DFT results

- MoReP2 (space group P-3m1): SCAN density of states N(E) averaged over approximately E_F ± 0.2 eV 0.416 states/eV per atom
- PbCdBr4, sheet, +1% biaxial strain in its plane: PBEsol hole effective mass (harmonic mean over directions) 1.149 mₑ, strain energy 0.682 meV/atom, mean in-plane 2D stress (positive = tensile) 0.269 N/m
- ordered BiSbTe1.5Se1.5, nanosheet: r2SCAN+D3(BJ) electron affinity (EA) 4.8 eV
- Hg3S2Te (space group C2), P1 order with 13% unlike pairs: LDA cell volume per atom 23 Å3/atom
- Sc2Ru2GeSi (space group Pmn21): PET-OMAD-S (machine-learned potential) ΔE_f -0.8 eV/atom
- Nb2MoVO8 (space group Pm), -2% [100] uniaxial strain: PBEsol length of lattice vector a 4.700 Å, lattice parameter b 2.879 Å, c-axis length 9.718 Å, theoretical density 5.818 g/cc, nearest-neighbor distance averaged over all atoms 1.962 Å, shortest bond length from Nb to its first coordination sphere 1.937 Å
- TiHf2TaSi4 (space group Pmmm): MACE-MPA-0 (machine-learned potential) bulk modulus K 131 GPa
- Ru6Ir (space group P-3m1), -0.8% biaxial strain in the (10-10) plane: r2SCAN cell volume per atom 14 Å3/atom
- Sb (space group Pm-3m), at 3 GPa: PBEsol mean Fermi speed 16.44 10⁵ m/s
- In5AlAs4P2 (space group Pmm2): r2SCAN ΔE_f -0.4 eV/atom
- Sn3ZnO4 (space group P4mm): PBE+rVV10L (remark: doubtful: it includes the strain energy of another functional's geometry) ΔE_f -1.3 eV/atom
- FeCoF4 (space group Cmmm): r2SCAN maximum local spin moment 3.715 μB
- ordered Hf0.2Ti0.8S0.6Se1.4 (space group P3m1), biaxial ε_∥ = +1.2%, (0001) plane: r2SCAN (remark: doubtful) density of states N(E) averaged over approximately E_F ± 0.4 eV 0.187 states/eV per atom
- ordered BaZr0.5Ti0.5O3 (space group P4mm): rigid-ion Morse (force field) (remark: doubtful) cell volume per atom 14 Å3/atom
- ordered Sn0.875Ge0.125O (space group Cm): HSE06 computed minimum vertical band gap 2.365 eV
- AgCu6In5 (space group P3m1), under 8 GPa pressure: MACE-MPA-0 (machine-learned potential) cell volume per atom 17 Å3/atom
- ScInGa2O6 (space group P-3m1): SevenNet-l3i5+D3(BJ) (machine-learned potential) bulk modulus K 178 GPa
- ordered Cd0.5Zn0.5Se0.5S0.5 (space group Pmm2), biaxial ε_∥ = -2%, (001) plane: Stillinger-Weber (force field) strain energy 6.516 meV/atom, mean biaxial stress (tension positive) -2.205 GPa
- Zn2HfSiO6 (space group R3), under 4 GPa pressure: r2SCAN electron effective mass 0.38 mₑ
- Sc2Zr2Ni4Si7 (space group I4/mmm): PBE ΔE_f -0.8 eV/atom
- cubic spinel cadmium indate, biaxial ε_∥ = +0.75%, (110) plane: PET-OMat-S (machine-learned potential) cell volume per atom 15 Å3/atom; vs measured: unstrained CdIn2O4 (Fd-3m): volume 13.75 Å³/atom (diffraction)
- B3SbN2As2 (space group P3m1): LDA density of states N(E) averaged over approximately E_F ± 0.2 eV 0.156 states/eV per atom
- ordered PbGe0.5Sn0.5 (space group R3m): PBEsol cell volume per atom 34 Å3/atom
- PtPdZn2 (space group Pmmm): PBEsol cell volume per atom 14 Å3/atom